Formula	Symmetry	Functional	Remark	Theoretical electronic band gap [eV]	lab value
CaMg₂Sb₂ (calcium magnesium antimonide)	P3̄m1, #164	GW (G0W0@r2SCAN)	-	1.87	-
Sn3SF4	R3	r²SCAN	-	2.31	-
Cu₃Ga₃SiSe₈	P4̄, #81	DD-r2SCANH with spin-orbit coupling	-	1.95	-
BiMg2O2(PO4)	Cmcm	HSE	-	5.09	-
DySCl	Pmmn, #59	HSE	4f levels left out	3.81	-
Sr2Cd2As3	C2/m	HSE	-	0.78	-
SbSeI	P3m1, #156	DD-r2SCANH with spin-orbit coupling	-	1.26	SbSeI (Pnma): band gap = 1.7 eV (powder, diffuse reflectance)
Lu₂Pd₂In intermetallic	P4/mbm, #127	r²SCAN	-	0.00	-
LiScTe₂ (lithium scandium telluride)	P3m1, #156	HSE	-	1.53	-
Cs₅AcTe₈ (cesium actinium telluride)	I4̄, #82	HSE	-	1.36	-
RbBiSbF₇	Pmn2₁, #31	r²SCAN	-	4.48	-
NaSrN (sodium strontium nitride)	P4/nmm, #129	rev-vdW-DF2	-	0.71	-
LiH	P-6m2	HSE	-	2.72	-
Cs₂TeSe₄	Cmcm, #63	DD-RSH-CAM with spin-orbit coupling	-	2.02	-
ordered Zr₀.₅Ti₀.₅O₂	Pc, #7	HSE	-	4.82	Zr0.5Ti0.5O2 (alloy, Pbcn): band gap = 3.65 eV (diffuse reflectance at room temperature)
SiAs	P6₃/mmc, #194	HSE	-	0.95	SiAs (C2/m): band gap = 1.45 eV (powder, diffuse reflectance)